Task: estimate the DFT-PBEsol result for InGaAlN3 (P3m1).
Answer: ΔEf -0.63 eV per atom

Q: What does DFT-PBE give for Sc4Se3S (Pm-3m)?
A: The lowest optical phonon frequency at Γ (imaginary shown as negative) is 53.35 1/cm.

Task: estimate the optB86b-vdW result for Sc2GaAl (Cmmm) ((100) in-plane biaxial strain of +1.6%).
Answer: DOS near EF (about ±0.2 eV) 0.659 states/eV per atom and avg. Fermi velocity vF 3.067 10⁵ m/s

Task: estimate the DFT-PBEsol result for Pt4GeSi (C2/m).
Answer: lattice parameter along the a axis 7.270 angstrom, lattice constant b 3.928 angstrom, lattice constant c 7.292 angstrom, ρ 15.38 g cm⁻³, mean nearest-neighbor separation 2.457 angstrom and β (conventional cell) 114.0 deg

Q: What does DFT-PBEsol give for anatase HfO2 (I41/amd) (remark: without LO-TO splitting)?
A: The top zone-centre optical mode is 659 1/cm.
In experiments on HfO2 (monoclinic, P21/c), the highest zone-centre phonon is 774 cm⁻¹ (highest Raman-active mode, Raman spectroscopy).

Task: estimate the PET-OMat-S (machine-learned potential) result for HfZr3Nb2N6 (P3m1) ((0001) in-plane biaxial strain of +0.5%).
Answer: E_strained − E_unstrained 0.643 meV per atom and mean in-plane stress (negative in compression) 1.730 GPa

Task: estimate the PET-MAD-S 1.6 (machine-learned potential) result for KWN2F (P4/mmm) (remark: without LO-TO splitting).
Answer: top zone-centre optical mode 510 1/cm

Task: estimate the DFT-PBE result for Ba2TiTaO6 (P4/mmm) (remark: without LO-TO splitting).
Answer: top zone-centre optical mode 584 1/cm

Task: estimate the DFT-r2SCAN result for Mn3Ni3SbP2 (P-6) (in the Mn3Ni3AsP2 lattice).
Answer: net magnetic moment μ 0.99 μB per atom

Q: What does MACE-MPA-0+D3(BJ) (machine-learned potential) give for PZT 50/50 (P4mm)?
A: The energy relative to the Amm2 phase is -6.51 meV per atom.

Q: What does DFT-r2SCAN give for ZrSiC2 (P3m1)?
A: The mean atomic volume is 13.3 Å3/atom.

Q: What does DFT-PBEsol give for WMoO6 (Amm2) (+1.2% shear strain between [100] and [010])?
A: The E_strained − E_unstrained is 0.385 meV per atom and the shear stress is 0.740 GPa.

Task: estimate the DFT-PBE result for cobalt disilicide (P6/mmm).
Answer: mean atomic volume 12.6 Å3/atom
In the lab, CoSi2 (Fm-3m) shows a volume of 12.87 Å³/atom (diffraction).

Q: What does DFT-PBEsol give for RuPC (Pmm2) (remark: doubtful: it includes the strain energy of another functional's geometry)?
A: The ΔEf is 0.54 eV per atom.

Task: estimate the DFT (LDA) result for Sn3SeTe2 (P-3m1).
Answer: elastic stiffness constant C44 54.17 GPa, ν (Hill average) 0.244, aggregate compressional wave velocity VP 3.878 km s⁻¹, speed of sound (shear waves, polycrystal) 2.256 km s⁻¹ and elastic Debye temperature θD 241.8 K

Task: estimate the DFT-PBE result for a 2D sheet of tungsten dioxide.
Answer: calculated Eg^dir 1.960 eV

Task: estimate the GFN1-xTB (tight binding) result for InGaAlAs3 (P3m1).
Answer: GH 18.47 GPa, polycrystalline Young's modulus (Hill) 50.27 GPa, elastic stiffness constant C11 92.92 GPa, elastic stiffness constant C12 45.20 GPa, elastic stiffness constant C13 42.25 GPa and elastic stiffness constant C33 97.20 GPa

Task: estimate the GW (G0W0 from PBEsol) result for ScAlN2 (R3m).
Answer: calculated bandgap 4.03 eV

Q: What does DFT-PBE give for cubic zirconium oxysulfide (uniaxial strain ε = -0.75% along [111])?
A: The lattice parameter along the a axis is 5.744 angstrom, the ρ is 4.881 g cm⁻³, the mean nearest-neighbor separation is 2.259 angstrom, the distance from oxygen to the closest atom in its first coordination shell is 2.091 angstrom, the maximum distance from O to its first-shell neighbors is 2.100 angstrom and the mean strain normal to the load axis is 0.244 %.
Experimentally, unstrained ZrOS (cubic, P213) has a = 5.7 Å and a density of 4.87 g/cm³.

Q: What does DFT-PBE give for GeSi3O8 (C2) ((001) in-plane biaxial strain of +1.5%)?
A: The E_strained − E_unstrained is 0.852 meV per atom and the mean in-plane stress (negative in compression) is 0.821 GPa.

Task: estimate the DFT-PBEsol result for ScInO3 (R32).
Answer: ΔEf -2.62 eV per atom

Q: What does PBE+D3(BJ) give for Sn3S5Se (P3m1) (at a pressure of 1.5 GPa)?
A: The mean atomic volume is 22.0 Å3/atom.

Task: estimate the DFT-PBEsol result for AgIn (P-6m2) (-2% biaxial strain in the (11-20) plane) (remark: doubtful).
Answer: E_strained − E_unstrained 4.801 meV per atom

Q: What does PBE+D3(BJ) give for VAsCl (P3m1) ((0001) in-plane biaxial strain of +2%)?
A: The εzz (z normal to the (0001) plane) is -1.285 %.

Task: estimate the DFT-r2SCAN result for RuNiSi4 (R-3m) (at 10 GPa).
Answer: DOS near EF (about ±0.2 eV) 0.279 states/eV per atom

Q: What does DFT-r2SCAN give for alpha-lithium aluminum oxide (-1.5% [0001] uniaxial strain, lateral dimensions fixed)?
A: The calculated Eg^dir is 7.681 eV.

Q: What does PET-MAD-S 1.6 (machine-learned potential) give for TiSi5N8 (I-4)?
A: The ΔEf is -1.22 eV per atom.

Q: What does DFT-PBE give for Rb2ClBr (P4/mmm) (+3% biaxial strain parallel to (001), zero out-of-plane strain)?
A: The calculated bandgap is 3.95 eV.

Task: estimate the PBE+D3(BJ) result for WMoS2Se2 (Cm) (+1% biaxial strain parallel to (100), zero out-of-plane strain).
Answer: E_strained − E_unstrained 2.686 meV per atom and mean in-plane stress (negative in compression) 2.509 GPa

Task: estimate the PET-MAD-S 1.6 (machine-learned potential) result for TaNbN2 (P-6) (remark: without LO-TO splitting).
Answer: top zone-centre optical mode 682 1/cm

Task: estimate the r2SCAN+rVV10 result for Mo4S5Se3 (Pm) (Pm order with 50% unlike pairs).
Answer: calculated bandgap 0.82 eV

Task: estimate the DFT-PBE result for CoPtNi2 (R-3m).
Answer: DOS near EF (about ±0.2 eV) 1.243 states/eV per atom, avg. Fermi velocity vF 3.036 10⁵ m/s, electron spin polarization in an energy window around EF -71.96 %, largest on-site spin moment 1.799 Bohr magnetons, polarization-averaged intraband plasma energy 6.419 eV and intraband plasma frequency ωp (E ∥ ab) 6.966 eV